compound  space group  case  method  remark  result  measured
ScRh2NiB  P4/mmm  -  DFT (LDA)  -  computed bandgap 0.00 eV  -
Br3 P1 Sr3  Pm3̄m, #221  -  DFT (LDA)  -  computed bandgap 1.30 eV  -
Hg1 Pb1 Se1  P3m1, #156  -  optPBE-vdW  doubtful: it relaxed to a cell whose proportions differ from the given one's by over 8%  ΘD (elastic) 94.82 K  -
Ag1 Al4 Mg1  C2/m, #12  ε_biax = +0.8% in the (001) plane  EAM (force field)  -  E_strain 0.560 meV/atom; mean biaxial stress (tension positive) 0.620 GPa  -
Ag5 Ba2 S6 Y1  C2/m, #12  +1% (010) biaxial strain, out-of-plane dimension fixed  DFT-r2SCAN  -  computed smallest direct gap 1.785 eV  -
Al1 La1 Si2  P3̄m1, #164  -  DFT-r2SCAN  -  mean atomic volume 21.7 Å³ per atom  volume 21.80 Å³/atom (diffraction)
ordered Sn₀.₁₂₅Si₀.₈₇₅C  P4̄m2, #115  -  DFT-PBEsol  -  shear modulus (VRH average) 165.2 GPa; E_VRH 392.4 GPa; elastic stiffness constant C11 468.4 GPa; elastic stiffness constant C12 27.44 GPa; elastic stiffness constant C13 133.0 GPa  -
In5 N4 P1  R3m, #160  uniaxial strain ε = -2.25% along [0001]  DFT-PBEsol  -  DOS within ~0.2 eV of EF 0.065 states/eV per atom; E_strain 4.833 meV/atom; uniaxial stress σ (positive in tension) -3.891 GPa  -
Cs1 H2 P1  Cm, #8  -  DFT-PBEsol  -  formation enthalpy -0.31 eV per atom  -
Mg1 P3  R3̄m, #166  -  HSEsol  -  computed bandgap 0.00 eV  -
Ag1 Au2 In1  P4/mmm, #123  -  DFT-PBEsol  doubtful: the cell and its end members may not have kept one structure  enthalpy of mixing ΔH_mix from the Pm3̄m end members Ag₃In and Au₃In -41.23 meV/atom  -
B2 Ga2 N1 Sr1  I4/mmm, #139  -  DFT-HSE06  -  mean atomic volume 13.5 Å³ per atom  -
Cd3GeN  Pm-3m  on the lattice of Mg3GeN  r²SCAN+SOC  -  DOS within ~0.2 eV of EF 0.362 states/eV per atom  -
Al2 Ga1 In1 Sb4  I4̄, #82  -  DFT-r2SCAN  -  formation enthalpy -0.25 eV per atom  -
Al2 Ga1 P1 Sb2  P3m1, #156  ε_biax = +2.4% in the (0001) plane  DFT-r2SCAN  -  frequency of the lowest Γ-point optical mode (negative values denote imaginary frequencies) 50.46 cm⁻¹; directionally averaged lattice thermal conductivity κL at 300 K 15.61 W m⁻¹ K⁻¹; κL perpendicular to c at 300 K 15.58 W m⁻¹ K⁻¹; c-axis κ_lat at 300 K 15.65 W m⁻¹ K⁻¹; average κL at 300 K (isotopically pure) 15.90 W m⁻¹ K⁻¹  -
K2 Li1 Na1 S1 Se1  Pmm2, #25  ε_biax = +1% in the (100) plane  DFT-PBEsol  without LO-TO splitting  highest Γ-point phonon frequency 295 cm⁻¹  -
ordered InAs₀.₂₅P₀.₇₅  Pm3̄m, #221  under uniaxial strain of +2% in the [110] direction, other dimensions fixed  GFN1-xTB (tight binding)  -  E_strain 3.970 meV/atom; uniaxial stress σ (positive in tension) 3.260 GPa  -
Cd5 Mg1 S2 Te4  P3m1, #156  -  DFT-HSE06  -  a 4.471 Å; cell parameter along the c axis 21.86 Å; D_calc 5.094 g cm⁻³; average distance from each atom to its closest neighbor 2.670 Å; shortest Cd–neighbor distance in the first coordination shell 2.544 Å; longest center-to-vertex distance in the Cd coordination polyhedron 2.842 Å  -
Ca1 H6 Mg2  P4/mmm, #123  ε_biax = +0.8% in the (110) plane  DD-RSH-CAM  -  computed smallest direct gap 4.615 eV  -
3R-GaSe  -  uniaxial strain ε = -2% along [11̄00]  HSE06+D3  -  computed smallest direct gap 2.113 eV; E_strain 2.723 meV/atom; uniaxial stress σ (positive in tension) -1.948 GPa  unstrained GaSe (R3m): band gap 2.1 eV (Photoluminescence)
Fr2BaSrF6  Fm-3m  -  WC  doubtful  directional harmonic mean hole mass ⟨1/mh*⟩⁻¹ 1.480 m0  -
Hf1 Ni2 Si2  I4/mmm, #139  -  DFT-PBEsol  -  DOS within ~0.2 eV of EF 0.530 states/eV per atom  -
Cs1 Se2 Y1  R3m, #160  -  DFT-PBEsol  -  mean atomic volume 31.2 Å³ per atom  -
Rh1 Sr1 Zn1  P4/nmm, #129  -  PET-MAD-S 1.6 (machine-learned potential)  -  elastic stiffness constant C44 33.96 GPa; VRH Poisson's ratio 0.281; longitudinal sound velocity vl (polycrystalline) 3.465 km/s; shear sound speed (polycrystalline) 1.913 km/s; ΘD (elastic) 225.0 K  -